Computed values

Crystal  Space group  Functional  Remark  Result  observed
orthorhombic ordered HgSe0.4Te0.6  Imm2  r2SCAN  -  density 7.747 g/cm³; mean distance to the nearest neighbour 2.750 Å; lattice constant a 4.548 Å; lattice constant b 22.70 Å; lattice constant c 6.409 Å; mean distance from Hg to its 4 nearest neighbours 2.783 Å  -
monoclinic HfZrMoO6  Cm  r2SCAN  -  density 7.623 g/cm³; mean distance to the nearest neighbour 2.069 Å; lattice constant a 15.47 Å; lattice constant b 3.313 Å; lattice constant c 4.060 Å; β of the conventional cell 104.9 °  -
K2In2IBr5  P1  HSE06  -  density 3.562 g/cm³; mean distance to the nearest neighbour 2.891 Å; lattice constant a 8.016 Å; lattice constant b 8.072 Å; lattice constant c 8.235 Å; mean distance from I to its 4 nearest neighbours 3.335 Å  -
tetragonal LiCd2GaSe4  I-42m  PBEsol  -  density 4.996 g/cm³; mean distance to the nearest neighbour 2.492 Å; lattice constant a 5.987 Å; lattice constant c 11.45 Å; mean distance from Se to its 4 nearest neighbours 2.558 Å  -
tetragonal ordered Sn0.5Si2.5C  P-42m  r2SCAN  -  density 3.798 g/cm³; mean distance to the nearest neighbour 2.078 Å; lattice constant a 4.487 Å; lattice constant c 6.147 Å; mean distance from C to its 4 nearest neighbours 1.892 Å  -
orthorhombic Sr3Zn6Ga3PbGe2  Fmm2  r2SCAN  -  density 6.393 g/cm³; mean distance to the nearest neighbour 2.722 Å; lattice constant a 6.178 Å; lattice constant b 18.59 Å; lattice constant c 11.00 Å; mean distance from Ge to its 5 nearest neighbours 2.592 Å  -
Cs2LiAgBr3Cl  P4mm  HSE06  -  density 3.916 g/cm³; mean distance to the nearest neighbour 2.826 Å; lattice constant a 5.246 Å; lattice constant c 10.10 Å; mean distance from Br to its nearest neighbour 2.727 Å; mean distance from Cl to its nearest neighbour 2.307 Å  -
monoclinic V4CrW  P2/m  PBEsol  -  density 9.309 g/cm³; mean distance to the nearest neighbour 2.540 Å; mean distance from Cr to its 14 nearest neighbours 2.743 Å; mean distance from W to its 14 nearest neighbours 2.746 Å  -
Sn2Ge8S2TeSe7  Pm  PBEsol  -  density 5.717 g/cm³; mean distance to the nearest neighbour 2.673 Å; lattice constant a 6.876 Å; lattice constant b 3.965 Å; lattice constant c 16.79 Å; β of the conventional cell 97.44 °  -
rhombohedral Mn2Fe3Ge3  R-3m  PBEsol  doubtful  density 9.074 g/cm³; mean distance to the nearest neighbour 2.450 Å; lattice constant a 8.002 Å; lattice constant c 4.904 Å; mean distance from Mn to its 8 nearest neighbours 2.451 Å; mean distance from Fe to its 8 nearest neighbours 2.451 Å  -
Be2AlGaSi2N6  P1  r2SCAN  -  density 3.849 g/cm³; mean distance to the nearest neighbour 1.767 Å; lattice constant a 5.139 Å; lattice constant b 5.141 Å; lattice constant c 5.637 Å; mean distance from Al to its 4 nearest neighbours 1.876 Å  -
SrAg2SnS4  I222  r2SCAN  -  density 4.751 g/cm³; lattice constant a 6.889 Å; lattice constant b 7.128 Å; mean distance from Ag to its 2 nearest neighbours 2.474 Å  -
triclinic LaYRu2Pb2Si2  P-1  r2SCAN  -  density 8.620 g/cm³; mean distance to the nearest neighbour 2.615 Å; lattice constant a 6.262 Å; lattice constant b 6.267 Å; lattice constant c 9.349 Å; mean distance from La to its 14 nearest neighbours 3.352 Å  -
orthorhombic Ca2CdPSb  Cmc2_1  r2SCAN  -  density 4.234 g/cm³; mean distance to the nearest neighbour 2.793 Å; lattice constant a 4.370 Å; lattice constant b 16.31 Å; lattice constant c 7.601 Å; mean distance from P to its 6 nearest neighbours 2.821 Å  -
orthorhombic Sc3FeRu2Si3  Amm2  PBEsol  -  density 5.965 g/cm³; mean distance to the nearest neighbour 2.498 Å; lattice constant a 3.358 Å; lattice constant b 11.79 Å; lattice constant c 6.708 Å; mean distance from Ru to its 4 nearest neighbours 2.511 Å  -
monoclinic Y3LuSi4  Cm  r2SCAN  -  density 5.386 g/cm³; mean distance to the nearest neighbour 2.691 Å; lattice constant a 8.561 Å; lattice constant b 12.56 Å; lattice constant c 6.704 Å; β of the conventional cell 108.6 °  -
Ir2Rh3Pt2  C2/m  r2SCAN  -  density 17.99 g/cm³; mean distance to the nearest neighbour 2.694 Å; lattice constant a 8.619 Å; lattice constant b 3.850 Å; lattice constant c 6.088 Å; β of the conventional cell 98.23 °  -
triclinic HgAl2Te2Se2  P1  r2SCAN  -  density 5.349 g/cm³; mean distance to the nearest neighbour 2.517 Å; lattice constant a 5.993 Å; lattice constant b 6.075 Å; lattice constant c 7.015 Å; mean distance from Al to its 4 nearest neighbours 2.520 Å  -
scheelite-type yttrium orthoarsenate  -  r2SCAN  -  density 5.389 g/cm³; mean distance to the nearest neighbour 1.811 Å; lattice constant a 5.005 Å; lattice constant c 11.21 Å; mean distance from As to its 4 nearest neighbours 1.706 Å  a = 4.982, c = 11.207 Å (single crystal, single-crystal X-ray diffraction); YAsO4 (chernovite, I41/amd): density 4.866 g/cm³ (single crystal, calculated from X-ray cell)
monoclinic CoPtB2  C2/m  r2SCAN  -  density 12.28 g/cm³; mean distance to the nearest neighbour 1.974 Å; lattice constant a 7.517 Å; lattice constant b 3.108 Å; lattice constant c 6.391 Å; β of the conventional cell 93.16 °  -
tetragonal Ti8Mn2CoRh5  I4/mmm  PBEsol  -  density 8.042 g/cm³; mean distance to the nearest neighbour 2.591 Å; lattice constant a 4.252 Å; lattice constant c 24.35 Å; mean distance from Rh to its 14 nearest neighbours 2.806 Å; mean distance from Co to its 14 nearest neighbours 2.785 Å  -
orthorhombic ordered Cs2AuAs0.5P0.5  Amm2  HSE06  -  density 5.841 g/cm³; mean distance to the nearest neighbour 3.055 Å; lattice constant a 6.814 Å; lattice constant b 11.07 Å; lattice constant c 7.778 Å; mean distance from As to its 2 nearest neighbours 2.512 Å  -
monoclinic Co8BC3  C2/m  r2SCAN  -  density 7.848 g/cm³; mean distance to the nearest neighbour 1.890 Å; lattice constant a 8.515 Å; lattice constant b 5.791 Å; lattice constant c 6.146 Å; β of the conventional cell 133.6 °  -
orthorhombic NaMg2AlSe2S2  Fmm2  PBEsol  -  density 2.757 g/cm³; mean distance to the nearest neighbour 2.402 Å; lattice constant a 8.635 Å; lattice constant b 8.797 Å; lattice constant c 10.17 Å; mean distance from S to its 4 nearest neighbours 2.485 Å  -
triclinic BaSrIrBiO6  P1  PBEsol  -  density 8.225 g/cm³; mean distance to the nearest neighbour 2.124 Å; lattice constant a 5.816 Å; lattice constant b 5.861 Å; lattice constant c 5.902 Å; mean distance from Ba to its 12 nearest neighbours 2.982 Å  -
orthorhombic Li4TeSeO8  P222_1  PBEsol  -  density 4.159 g/cm³; mean distance to the nearest neighbour 1.866 Å; lattice constant a 5.954 Å; lattice constant b 5.983 Å; lattice constant c 8.122 Å; mean distance from Te to its 6 nearest neighbours 1.958 Å  -
CaPtNiGe2  F222  PBEsol  -  density 8.399 g/cm³; mean distance to the nearest neighbour 2.578 Å; mean distance from Ni to its 4 nearest neighbours 2.429 Å  -
tetragonal Fe2Rh5AuAl4  I4/mmm  PBEsol  -  density 9.552 g/cm³; mean distance to the nearest neighbour 2.556 Å; lattice constant a 4.077 Å; lattice constant c 19.48 Å; mean distance from Rh to its 8 nearest neighbours 2.590 Å; mean distance from Au to its 8 nearest neighbours 2.691 Å  -
monoclinic Sr3PbCu2O6  C2  r2SCAN  -  density 6.564 g/cm³; mean distance to the nearest neighbour 2.141 Å; lattice constant a 5.271 Å; lattice constant b 12.69 Å; lattice constant c 5.271 Å; β of the conventional cell 96.06 °  -
Ag2AuNTe4  P-421m  r2SCAN  -  density 7.241 g/cm³; mean distance to the nearest neighbour 2.435 Å; lattice constant a 6.368 Å; lattice constant c 10.60 Å; mean distance from Au to its 4 nearest neighbours 2.682 Å  -
trigonal TiIn3Al4N8  P3m1  PBEsol  -  density 5.057 g/cm³; mean distance to the nearest neighbour 1.944 Å; lattice constant a 6.533 Å; lattice constant c 5.440 Å; mean distance from Ti to its 4 nearest neighbours 1.926 Å; mean distance from In to its 4 nearest neighbours 2.152 Å  -
Ag2Cu2Cd2SnGeSe8  C2  PBEsol  -  density 5.803 g/cm³; mean distance to the nearest neighbour 2.453 Å; lattice constant a 8.337 Å; lattice constant b 11.45 Å; lattice constant c 8.341 Å; β of the conventional cell 90.04 °  -